Calculated properties

compound; space group; system; functional; remark; result; lab value
MgBeCu2F8; P-1; -; GGA-PBEsol; -; E_f -2.33 eV atom⁻¹; -
La2CoRhSi6; Amm2; -; r²SCAN; -; E_f -0.75 eV atom⁻¹; -
MgIn₂HfO₆; R3; -; EV93; -; effective mass of electrons 0.35 m_0; -
Sn₃S₂Se₄; P-3m1; -; DFT-LDA; -; min. optical phonon freq. at Γ (imag. as negative) 21.59 cm^-1; -
Sc₃O; R-3c; -; HSE; -; theoretical VBM–CBM gap 0.00 eV; -
W₄Si₃Ge; C2/m; -; optB86b-vdW; doubtful: it includes the strain energy of another functional's geometry; E_f 0.12 eV atom⁻¹; -
ScAgO₂; P6₃/mmc; +1% (0001) biaxial strain; GW (G0W0 from PBE); -; theoretical VBM–CBM gap 3.63 eV; unstrained ScAgO2 (R-3m): optical gap = 3.8 eV (powder, diffuse reflectance)
Cs₃AgBr₄; Pm-3m; -; DFT-LDA; -; E_f -1.43 eV atom⁻¹; -
Fe2NiZnN; P4/mmm; -; GGA-PBEsol; -; "electronic density of states near the Fermi level (within about 0.4 eV) 0.819 states/eV per atom; spin polarization near the Fermi level -25.71 %; maximum site-projected spin moment 1.703 μ_B"; -
SnF₂Cl₂; P2/c; under 4.5 GPa; HSE06+D3(BJ); -; theoretical VBM–CBM gap 3.86 eV; -
Sn3Si5; I-42m; -; DFT-LDA; -; cell volume per atom 24.8 A^3/atom; -
TiNbN; P4/nmm; -; WC; -; electronic density of states near the Fermi level (within about 0.4 eV) 0.584 states/eV per atom; -
MoIr₄Al₅; P4/mmm; -; HSE; -; electronic density of states near the Fermi level (within about 0.2 eV) 0.261 states/eV per atom; -
C15 NbCr2; Fd-3m; +1.6% uniaxial strain along [001], other dimensions held; MS-B86bl; -; theoretical VBM–CBM gap 0.00 eV; -
La₃BiO₃; C2/m; -; GGA-PBEsol; -; cell volume per atom 21.8 A^3/atom; -
Zr₃PbO₈; I-42m; -; r²SCAN; -; "length of lattice vector a 5.143 Å; unit-cell parameter c 10.65 Å; ρ_calc 7.176 g/cm³; avg. NN distance r_NN 2.081 Å; mean separation ⟨d⟩ between zirconium and its 4 closest neighbors 2.089 Å"; -
Sr₂STe; P4/mmm; -; SG4; -; min. optical phonon freq. at Γ (imag. as negative) 52.16 cm^-1; -
LaTiZnGe₂; I-4m2; -; GGA-PBEsol; -; "Drude plasma frequency for light polarized along c 2.629 eV; (ρλ)_avg over directions 19.74 10⁻¹⁶ Ω m²; ab-plane ρ × λ 21.44 10⁻¹⁶ Ω m²; ρ_0λ along c 17.05 10⁻¹⁶ Ω m²; Poisson's ratio (Voigt–Reuss–Hill average) 0.262; polycrystalline longitudinal elastic wave velocity v_l 4.876 km s⁻¹"; -
InAl2P2As; Cm; on the lattice of InAl2P2Sb; DFT-LDA; -; theoretical smallest direct gap 1.300 eV; -
Ga₄Sb₃P; P-43m; -3% axial strain in the [111] direction; GGA-PBEsol; -; min. optical phonon freq. at Γ (imag. as negative) 53.71 cm^-1; -
SnGe₂Si₅; I-42m; -; GGA-PBEsol; without LO-TO splitting; top zone-centre optical mode 477 cm^-1; -
Nb₄GaGeC₂; P-6m2; -; rSCAN; doubtful: it includes the strain energy of another functional's geometry; E_f -0.66 eV atom⁻¹; -
BaRaSr4S6; C2/m; -; GGA-PBEsol; -; cell volume per atom 28.7 A^3/atom; -
MgScMoO₄; Imma; -; GGA-PBEsol; -; bulk elastic modulus 181 GPa; -
GeSi11; Pmm2; -; DFT-LDA; -; E_f 0.01 eV atom⁻¹; -
RbIrSe₂; P-3m1; -; r²SCAN; -; cell volume per atom 24.5 A^3/atom; -
LaHf2Zn3In6; C2/m; -; SOGGA; -; electronic density of states near the Fermi level (within about 0.4 eV) 0.347 states/eV per atom; -
Co₃Ga₂Al; P4/mmm; -; optB88-vdW; -; min. optical phonon freq. at Γ (imag. as negative) 115.8 cm^-1; -
CdPt₅Sb; P4/mmm; -; GGA-PBEsol; without LO-TO splitting; top zone-centre optical mode 206 cm^-1; -
Cu₂ZnHfS₄; I-42m; -; GGA-PBEsol; doubtful; "relative permittivity ε_r (electronic contribution, averaged over directions) 8.629; long-wavelength refractive index n_∞ averaged over polarisation directions 2.937"; -
CSi11; Pmm2; -; GGA-PBEsol; -; bulk elastic modulus 101 GPa; -
BaZnO₂; Cmcm; -0.5% (001) biaxial strain; PET-OMAD-S (machine-learned potential); -; cell volume per atom 15.1 A^3/atom; unstrained BaZnO2 (P3121): volume = 17.00 Å³/atom (diffraction)